Computed values

HSE06 run on TiSnO₄ [I4₁/amd, no. 141] finished: mean atomic volume = 12.0 Å^3/atom
r2SCAN+D3(BJ)-ATM run on ZnCd2Al3Bi3Se3 [Cm] finished: mean atomic volume = 29.0 Å^3/atom
PBEsol run on KAs₄O₆I [P6/mmm, no. 191] finished: mean atomic volume = 18.5 Å^3/atom [experimental value: volume 18.45 Å³/atom (diffraction)]
r2SCAN run on Hf₂Zr₄BC₃ [C2, no. 5] finished: mean atomic volume = 15.8 Å^3/atom